LiIO3 in P63, at 10 GPa | DFT (PBEsol) | cell volume per atom 11 A^3/atom; vs experiment: LiIO3 (P63) at ambient pressure: volume 13.44 Å³/atom (diffraction)